First-principles data

formula & space group & case & theory & calculated VBM–CBM gap [eV] & expt. \\
\hline
monoclinic Li$_{4}$S$_{3}$OH$_{4}$ & Pm & - & hybrid DFT (HSE06) & 4.30 & - \\
monoclinic CaGeP$_{2}$O$_{8}$ & C2/m & - & hybrid DFT (HSE06) & 6.32 & - \\
orthorhombic K$_{4}$IBrCl$_{2}$F$_{4}$ & Amm2 & (001) in-plane biaxial strain of -3% & hybrid DFT (HSE06) & 3.22 & - \\
hexagonal CaTe & P6$_{3}$/mmc & P = 1.5 GPa, initial structure: wurtzite & DFT (PBEsol) & 1.68 & CaTe (Fm-3m) at ambient pressure: optical gap 4.1 eV \\
trigonal HgAlSI & P3m1 & - & DD-RSH-CAM & 2.09 & - \\
AuIn3As2Te2 & P-4m2 & - & HISS & 0.23 & - \\
rhombohedral AlBAs$_{2}$ & R3m & under an applied pressure of 10 GPa & PBE0 & 1.61 & - \\
CsSnTlCl6 & P312 & - & GW (G₀W₀@HSE06) & 3.84 & - \\
monoclinic HfTa$_{3}$Rh$_{4}$ & Cm & (001) in-plane biaxial strain of -0.8% & hybrid DFT (HSE06) & 0.00 & - \\
HfS & P63/mmc & - & SOGGA11 & 0.00 & - \\
tetragonal ScZrAu$_{6}$ & P4/mmm & - & HSE12 & 0.00 & - \\
orthorhombic ordered Cd$_{0.6}$Hg$_{0.4}$S$_{0.8}$Te$_{0.2}$ & Imm2 & (100) biaxial strain, ε$_{∥}$ = +3%, ε$_{⊥}$ = 0 & HISS+SOC & 0.70 & - \\
trigonal Au$_{2}$Al$_{3}$ & P$\bar{3}$m1 & - & HSE12s & 0.00 & - \\
2H-NbS$_{2}$ & - & sheared by +4.5% between the [1$\bar{1}$00] and [0001] axes & HSE06+D3(BJ) & 0.00 & unstrained NbS2 (P63/mmc): band gap 0 eV (a metal, no gap) \\
CaMn2P2 & P-3m1 & - & PBEsol+U+SOC & 0.00 & - \\
orthorhombic Ti$_{4}$AgAl$_{3}$ & Pmmm & - & TPSS & 0.00 & - \\
Mo2C & P-3m1 & on the lattice of Ta2C & hybrid DFT (HSE06) & 0.00 & unstrained Mo2C (hexagonal, L'3 type, P63/mmc): band gap 0 eV (a metal, no gap) \\
hexagonal BaZnBO$_{3}$F & P$\bar{6}$ & (11$\bar{2}$0) in-plane biaxial strain of +2% & TASK & 5.88 & unstrained BaZnBO3F (P-6): optical gap 5.56 eV (UV cut-off) \\
tetragonal Zr$_{3}$O$_{4}$ & I4/mmm & - & hybrid DFT (HSE06) & 0.00 & - \\
orthorhombic Hf$_{2}$CrN$_{3}$ & Immm & (001) biaxial strain, ε$_{∥}$ = +1.5%, ε$_{⊥}$ = 0 & hybrid DFT (HSE06) & 0.00 & - \\
orthorhombic Ir & Cmcm & - & hybrid DFT (HSE06) & 0.00 & Ir (fcc, Fm-3m): band gap 0 eV (a metal, no gap) \\
tetragonal ordered Sn$_{0.25}$Si$_{0.75}$O$_{2}$ & P$\bar{4}$ & - & HISS & 6.91 & - \\
tetragonal ordered Sn$_{0.125}$Si$_{0.875}$ & P$\bar{4}$m2 & - & PBE0 & 1.59 & - \\
tetragonal LuMn$_{2}$Si$_{2}$ & I4/mmm & - & optB88-vdW+U & 0.00 & - \\